DFT results

Pb2YSbO6 (space group R3, #146) | HSEsol | V/N 14.2 A^3/atom; vs expt.: Pb2YSbO6 (C2/c): volume = 14.33 Å³/atom (300 K, diffraction)
CsRb2VSe3S (space group Cmc2_1, #36) | r2SCAN+rVV10 | V/N 34.4 A^3/atom